With LDA, we obtain for Ba2AgAs (No. 166) a θD^el of 157.7 K.
Calculations on ordered BaMg0.5Cd0.5ZnAu2 (No. 21) with MACE-MPA-0 (machine-learned potential) yield an E_form of -0.53 eV per atom.
Experimentally, AlN (P63mc) at ambient pressure has a volume of 10.43 Å³/atom (diffraction). Calculations on AlN (F-43m) (at 16 GPa) with PBEsol yield a volume per atom of 9.8 Å³/atom.
In experiments on unstrained InGaO3 (P63/mmc), the volume is 11.42 Å³/atom (diffraction). With r2SCAN+D4, we obtain for hexagonal InGaO3 (under uniaxial strain of -2.25% in the [11-20] direction) a volume per atom of 11.3 Å³/atom.
With r²SCAN, we obtain for Nb5Ni (No. 65) (remark: without LO-TO splitting) a highest phonon wavenumber at q = 0 (without LO–TO splitting) of 249 cm⁻¹.
Calculations on ordered BaMg0.5Cd0.5ZnSe3 (No. 12) with PBEsol (remark: without LO-TO splitting) yield a highest phonon wavenumber at q = 0 (without LO–TO splitting) of 245 cm⁻¹.
Calculations on RhAu (No. 141) with HISS yield a frequency of the lowest Γ-point optical mode (negative values denote imaginary frequencies) of 127.0 cm⁻¹.
With GFN1-xTB (tight binding), we obtain for Ga3Al2P4N (No. 160) a volume per atom of 20.3 Å³/atom.